First-principles data

At the r²SCAN level, ScTiN2 in P4/mmm shows a lowest plasma energy E<sub>p</sub> over electric-field directions of 5.83 eV, a planar-surface α<sub>s</sub> of 46 %, a localized surface plasmon resonance quality factor −ε<sub>1</sub>/ε<sub>2</sub> at 633 nm of 0.00, a reflectivity R(λ = 633 nm) of 16 %, a daylight transmittance at a film thickness of 10 nm of 71 % and a polarization-dependent reflectance difference (633 nm) of 15 points.
According to GGA-PBEsol, tantalum ruthenium carbide (TaRu<sub>3</sub>C) in Pm-3m (wavelength: 633, thickness: 10) has a lowest plasma energy E<sub>p</sub> over electric-field directions of 4.27 eV, a middle principal plasma frequency normalised by the highest of 1, a reflectivity R(λ = 633 nm) of 57 %, a localized surface plasmon resonance quality factor −ε<sub>1</sub>/ε<sub>2</sub> at 633 nm of 0.00, a color coordinate L* of 82 and a redness (a*) of -2.
According to r²SCAN, NaLiS2 in P63/mmc has a ΔE<sub>f</sub> of -1.04 eV/atom.
According to r²SCAN, VS3 in Ama2 has a ΔE<sub>f</sub> of -0.69 eV/atom.
According to r2SCAN+rVV10, manganese tin telluride (Mn<sub>3</sub>SnTe<sub>4</sub>) in R-3m has a maximum magnetic moment on an individual atom of 4.39 μB, a saturation magnetisation μ_0M_s of 0.00 T and an energy gain of the FM state over the most stable alternative spin configuration of -100 meV per magnetic atom.
According to DD-r2SCANH with spin-orbit coupling, Pb<sub>5</sub>Bi<sub>2</sub>O<sub>4</sub>F<sub>8</sub> in I4/mmm has a calculated band gap of 3.87 eV.
At the r2SCAN+rVV10 level, Cd<sub>2</sub>B<sub>2</sub>O<sub>5</sub> in P-1 shows a volume per atom of 11.6 A^3/atom. In experiments on it, the volume is 11.68 Å³/atom (293 K, diffraction).
At the linear response in PBEsol level, LiZrIn2 in P4/mmm shows an electron-phonon coupling constant of 0.46.
At the r²SCAN level, barium platinum hydride (BaPtH6) in R-3m shows a ΔE<sub>f</sub> of -0.55 eV/atom.
According to r2SCAN+rVV10, NbBr5 in P-1 has a volume per atom of 30.6 A^3/atom. Experimentally, it has a volume of 30.28 Å³/atom (215 K, diffraction).
At the r2SCAN+U level, ZnFe6O7 in R-3 shows a magnetic moment per atom of 0.00 Bohr magnetons per atom.
At the r²SCAN level, Zr<sub>2</sub>MoO<sub>4</sub>(PO<sub>4</sub>)<sub>2</sub> in Pbcn shows a theoretical density of 3.29 g/cm³, a decomposition energy (negative if stable) of -9 meV/atom and a cohesion energy of 6.26 eV/atom.